Simulation summary

Mg2CdNi3Zn2 (Immm) by SevenNet-0 (machine-learned potential) → average volume per atom 14.3 A^3/atom
Cr3Si (Pm-3n), -2.4% biaxial strain in the (110) plane by PET-OMat-S (machine-learned potential) → lowest zone-centre optic mode frequency (negative when imaginary) 214.6 1/cm
Be2 Hg2 Mg1 S6 Zn1 (Cm, no. 8) by DFT (r2SCAN) → CBM effective mass 0.25 m_e
ordered Ti0.5Zr0.5B2 (P6/mmm, no. 191) by PET-OMAD-S (machine-learned potential) → modulus of rigidity (Hill average) 224.0 GPa, Hill-averaged Young's modulus 503.9 GPa, elastic stiffness c11 567.2 GPa, elastic stiffness c12 43.62 GPa, elastic stiffness c13 105.8 GPa, elastic stiffness c33 384.1 GPa
AsSBr (P21/m) by PBEsol+D3(BJ) → CBM effective mass 0.25 m_e
CaSc2Pt3 (P4/mmm) by optB88-vdW → electronic density of states near the Fermi level (within about 0.2 eV) 0.558 states/eV per atom
Sc-Hf-Rh compound Sc2HfRh2 (P-3m1, no. 164) by hybrid DFT (HSE06) → electronic density of states near the Fermi level (within about 0.2 eV) 0.503 states/eV per atom, modulus of rigidity (Hill average) 43.82 GPa, Hill-averaged Young's modulus 117.3 GPa, elastic stiffness c11 186.8 GPa, elastic stiffness c12 97.19 GPa, elastic stiffness c13 98.86 GPa
Heusler FeCo2Ge, +0.8% uniaxial strain parallel to [111] by MS0 → average volume per atom 11.6 A^3/atom
V-Fe compound V2Fe (P-3m1, no. 164) by PET-OMat-S (machine-learned potential) → formation energy -0.16 eV/atom
Al2 Ga2 P3 Sb1 (R3m, no. 160) by DFT-PBEsol → average volume per atom 22.3 A^3/atom
Pt-Mg-In compound PtMgIn (F-43m, no. 216) by MS-PBEl (remark: doubtful) → mixing energy relative to PtIn2 and PtMg2 in the Fm-3m structure -54.99 meV/atom
lithium indium gallium oxide (Li2InGaO4) (I-4, no. 82), at p = 6 GPa by hybrid DFT (HSE06) → volume change -6.058 %
Ag5Cu (P4/mmm) by PET-OMat-S (machine-learned potential) → average volume per atom 16.8 A^3/atom
strontium magnesium oxide (Sr5MgO6) (C2/m, no. 12) by PET-MAD-S 1.6 (machine-learned potential) → lowest zone-centre optic mode frequency (negative when imaginary) -88.88 1/cm
Sc-Ru-Ir compound Sc2RuIr (P4/mmm, no. 123) by r2SCAN+rVV10 (remark: doubtful: it includes the strain energy of another functional's geometry) → formation energy -0.89 eV/atom
InGaBP3 (Cm) by PET-OMat-S (machine-learned potential) → average volume per atom 18.9 A^3/atom
ZrPd2Ga (Fm-3m) by revTPSS → average volume per atom 16.2 A^3/atom
tantalum oxide (Ta2O5) (Pmmn, no. 59), -3% biaxial strain parallel to (001), zero out-of-plane strain by HSE06+BSE → binding energy of the lowest Q = 0 exciton 0.582 eV, RI at 589 nm (incl. excitons) 2.184; vs observed: unstrained Ta2O5 (phase not stated): refractive index = 2.24 (single crystal, at 514.5 nm)
SrN3Cl (P21/m) by DFT (r2SCAN) → average volume per atom 17.0 A^3/atom
scandium selenide (Sc2Se3) (R-3, no. 148) by DFT (r2SCAN) (remark: without LO-TO splitting) → highest phonon wavenumber at q = 0 (without LO–TO splitting) 312 1/cm
epsilon-In2S3, -1% isotropic strain within the (11-20) plane by MACE-MPA-0 (machine-learned potential) (remark: without LO-TO splitting) → highest phonon wavenumber at q = 0 (without LO–TO splitting) 318 1/cm; vs observed: unstrained In2S3 (tetragonal defect spinel, I41/amd): highest zone-centre phonon = 367 cm⁻¹ (Raman scattering)
Cs1 I1 O6 Sn1 (P312, no. 149) by mBEEF → reciprocal of the direction-averaged inverse hole effective mass 4.253 m_e
tin sulfide (SnS2) (I4/mcm, no. 140) by DFT (LDA) → electronic density of states near the Fermi level (within about 0.4 eV) 0.076 states/eV per atom
Te (R-3) by r2SCANh → average volume per atom 38.2 A^3/atom; vs observed: Te (P3121): volume = 34.00 Å³/atom (diffraction)